Calculated properties

Within r2SCAN, ordered Ga<sub>0.4</sub>Al<sub>0.6</sub>N in C2/m is found to have a calculated smallest direct gap of 3.405 eV. When Ga0.4Al0.6N (alloy, wurtzite, P63mc) is measured, the band gap is 4.72 eV (film, 295 K, optical transmission).
Within PBEsol, RhCu<sub>2</sub>Al<sub>4</sub> in Cmmm (+1% biaxial strain in the (001) plane) (remark: doubtful) is found to have an energy relative to the unstrained cell of 2.253 meV/atom.
Within PBEsol, In<sub>2</sub>Al<sub>4</sub>As<sub>5</sub>P in P3m1 is found to have a calculated smallest direct gap of 0.876 eV.
C<sub>2</sub>H<sub>9</sub>N<sub>4</sub>O<sub>4</sub>P in Cc (at 2 GPa) was studied in rVV10, where its volume equals 8.3 Å³/atom. Measurements on C2H9N4O4P (Cc) at ambient pressure find a volume of 9.31 Å³/atom (293 K, diffraction).
Within r2SCAN, PbHfSiO<sub>5</sub> in C2/c is found to have a hole mass (harmonic mean over directions) of 1.230 m_e.
Within revM06, rock-salt yttrium nitride (-1.6% biaxial strain in the (110) plane) is found to have a calculated band gap of 2.63 eV. Experimentally, unstrained YN (Fm-3m) has a band gap of 1.5 eV.
tungsten diphosphide (WP<sub>2</sub>) in Cmc2<sub>1</sub> was studied in PET-MAD-S 1.6 (machine-learned potential), where its volume equals 14.8 Å³/atom. Measurements on it find a volume of 14.64 Å³/atom (diffraction).
Within PBEsol, Cr3NbTi2N6 in P3m1 is found to have a net moment of 0.57 μB/atom.
Within HSE06, YScZn<sub>6</sub> in P4/mmm is found to have a density of states within about 0.2 eV of the Fermi level of 0.594 states/eV per atom.
Within r2SCAN, ordered Sn<sub>0.5</sub>Si<sub>1.5</sub>GeC in P-4m2 is found to have an energy of formation of 0.12 eV/atom.
Within PBEsol, BaGe3Te4 in Pm (-0.75% biaxial strain in the (100) plane) (remark: doubtful: it relaxed to a cell whose proportions differ from the given one's by over 8%) is found to have a mean electron mass of 0.29 m_e.
B2 IrAl in Pm-3m (+0.75% biaxial strain in the (111) plane) was studied in r2SCAN (remark: doubtful), where its density of states within about 0.2 eV of the Fermi level equals 0.267 states/eV per atom and its mean Fermi velocity equals 4.509 10⁵ m/s.
Within r2SCAN, Ni<sub>2</sub>Pd<sub>2</sub>Au<sub>3</sub>In<sub>2</sub> in P1 (P1 order) is found to have a volume of 15.9 Å³/atom.
Within PET-OMat-S (machine-learned potential), RhPt5 in Cmmm is found to have an energy of formation of -0.01 eV/atom.
Within HSE06, HfIrCu in Cmcm is found to have a calculated band gap of 0.00 eV.
Within PBEsol, Nb<sub>4</sub>Au in Fmmm (-2.4% uniaxial strain along [001]) is found to have a calculated band gap of 0.00 eV.
Within LDA+U, ZnCrF6 in R-3 is found to have a volume of 11.1 Å³/atom.
Within r2SCAN, Mg<sub>2</sub>Ta<sub>2</sub>O<sub>7</sub> in C2/m (-1% uniaxial strain along [100]) is found to have a hole mass (harmonic mean over directions) of 1.583 m_e, a median energy of the optical transitions of 9.236 eV, an energy relative to the unstrained cell of 0.733 meV/atom and a uniaxial stress, positive in tension of -1.561 GPa.
Within HSE06, Sr<sub>6</sub>Ca<sub>6</sub>SnSi<sub>5</sub> in P-6 (+1.5% biaxial strain in the (0001) plane, other dimensions held) is found to have a calculated smallest direct gap of 0.362 eV.
Within r2SCAN, TiFe<sub>3</sub>Tl<sub>2</sub> in P4/mmm (remark: doubtful) is found to have a volume of 16.7 Å³/atom.
Within r2SCAN, Ti4VSn3 in I4/mmm is found to have a density of states within about 0.2 eV of the Fermi level of 0.663 states/eV per atom, a spin polarisation near the Fermi level of 14.13 %, a shear modulus (Hill average) of 45.63 GPa, a Young's modulus (Hill average) of 120.1 GPa, an elastic constant C11 of 143.0 GPa and an elastic constant C12 of 116.9 GPa.
Within PBEsol, K<sub>2</sub>CP<sub>2</sub> in C2/m is found to have a hole mass (harmonic mean over directions) of 1.233 m_e.
wurtz-stannite AgCd<sub>2</sub>GaS<sub>4</sub> (-1.2% uniaxial strain along [001]) was studied in r2SCAN, where its mean electron mass equals 0.17 m_e.
Sr<sub>2</sub>Pd<sub>2</sub>Ag in P4/mbm was studied in PBEsol, where its bulk modulus equals 55 GPa.